Simulation summary

- Ga4 O11 Y4 (space group P1): r2SCAN calculated least direct gap 2.51 eV
- NbV2S (space group Cmcm): r2SCAN+DMFT at 600 K with a fixed double counting, paramagnetic, with an assumed rate for phonons (remark: with mostly assumed scattering) resistivity at 600 K by DMFT 45 μΩ cm, Seebeck coefficient at 600 K by DMFT 6.5 μV/K
- Ce3 O14 Th4 (space group C2/m): r2SCAN bulk modulus 195 GPa
- zinc orthogermanate (space group R3̄): HSE06 volume 13 Å³ per atom [experiment: volume 13.41 Å³/atom (diffraction)]
- Al2 Ge1 Te1 (space group I4̄2d), (1 1 0) surface: r2SCAN ionization potential 5.0 eV
- Gd2 O1 Se2 (space group Pnma): HSE06 calculated band gap 2.5 eV
- delafossite CuRhO₂: r2SCAN+U density 7.02 g/cm³, energy above competing phases -50 meV/atom
- Ba1 O12 P2 W2 (space group P2₁/c), temperature: 300: Boltzmann equation in the hybrid HSE06 mean lattice thermal conductivity at 300 K by the Boltzmann equation in HSE06 2.57 W/(m K), lattice thermal conductivity in its worst direction at 300 K by the Boltzmann equation in HSE06 1.78 W/(m K), ratio of the best direction's lattice thermal conductivity to the worst's at 300 K by the Boltzmann equation in HSE06 2.31, mean width of the phonons, as a share of their frequency, at 300 K by the Boltzmann equation in HSE06 1.70 %, share of the lattice thermal conductivity that is tunnelling between modes at 300 K by the Boltzmann equation in HSE06 9.92 %
- CdInSbTe (space group R3m): an optimally tuned hybrid (PBE-based, with a spin-orbit correction) calculated excess of the least direct gap over the band gap, by the optimally tuned hybrid 0.00 eV
- Cu2MgSnTe4 (space group I-42m): perturbation theory (r2SCAN) electronic permittivity, as AMSET was given it 12.0
- Ag1 Al3 As2 Se2 (space group P4̄m2): PBEsol, with HSE06's band energies weighted hole mobility 45 cm²/(V s), hole mobility in the basal plane, where the crystal is tetragonal, trigonal or hexagonal 63 cm²/(V s)
- Al1 Ir4 Ta3 (space group P4/mmm): r2SCAN width of the hyperbolic range of photon energy 0.00 eV, chroma C* 4, lightness L* 75.6, redness a* -3, yellowness b* -3, least plasma energy over polarisations 5.83 eV
- Al3 Fe8 (space group R3̄m): r2SCAN, for the best-conducting or the mean polarisation (remark: above a zero of ε1 at 5.40 eV that is too damped to count) energy of the lowest plasmon for the best-conducting or the mean polarisation 17.15 eV
- PtSnS (space group P213): r2SCAN electronic permittivity by r2SCAN 17.99
- CdGaPS (space group R3m): r2SCAN+rVV10 with independent particles and HSE06's gap spread of the onset of absorption between polarisations 0.30 eV, electronic permittivity by independent particles 7.12, absorption coefficient at 589 nm 0.00 per μm
- B2AsP (space group I-42d): perturbation theory (r2SCAN) electronic permittivity, as AMSET was given it 9.1
- Au1 Pb4 Pt2 (space group R3̄m), (101̄1) surface: r2SCAN surface energy 0.5 J/m²
- rhombohedral Bi2Te3 (space group R-3m): HSE06 volume 36 Å³ per atom [experiment: volume 33.87 Å³/atom (diffraction)]
- La2TiO5 (space group Pnma), (010) surface: r2SCAN surface energy 0.8 J/m²
- LiNdCl4 (space group I41/a): Boltzmann equation in r2SCAN+rVV10 share of the lattice thermal conductivity that is tunnelling between modes at 300 K by the Boltzmann equation in r2SCAN 14.00 %, ratio of the lattice thermal conductivity in r2SCAN with dispersion forces at 300 K in the best direction to that in the worst 1.24, lattice thermal conductivity in r2SCAN with dispersion forces at 300 K in the worst direction 1.52 W/(m K), mean width of the phonons, as a share of their frequency, in r2SCAN with dispersion forces at 300 K 3.8 %, mean lattice thermal conductivity at 300 K by the Boltzmann equation in r2SCAN 1.64 W/(m K)
- Mg2Cu3Si (space group P63/mmc): r2SCAN net magnetic moment 0.0 μB per atom
- Sc3O4Br (space group Cmcm): HSE06, on the structure from r2SCAN electronic permittivity in HSE06 4.11
- CaMgGeO4 (space group Pnma): AMSET without the carriers' screening of phonons (r2SCAN's bands fitted to HSE06's, with spin-orbit coupling) share of polar phonons in the pure crystal's scattering of holes at 300 K 92 %, ratio of the best axis's peak power factor with holes at 300 K by AMSET to the worst axis's at that doping 1.5, peak power factor with holes at 300 K by AMSET along the best axis 2.7 μW/(cm K²), conductivity with 10¹⁹ holes per cm³ at 300 K by AMSET 3 S/cm, mobility with 10¹⁹ holes per cm³ at 300 K by AMSET 2 cm²/(V s)
- Ag1 Cd1 Cu1 Se4 Si1 (space group I4̄), temperature: 300: Boltzmann equation in the hybrid HSE06 mean lattice thermal conductivity at 300 K by the Boltzmann equation in HSE06 1.53 W/(m K), lattice thermal conductivity in its worst direction at 300 K by the Boltzmann equation in HSE06 1.32 W/(m K), ratio of the best direction's lattice thermal conductivity to the worst's at 300 K by the Boltzmann equation in HSE06 1.24, mean width of the phonons, as a share of their frequency, at 300 K by the Boltzmann equation in HSE06 4.05 %, share of the lattice thermal conductivity that is tunnelling between modes at 300 K by the Boltzmann equation in HSE06 7.06 %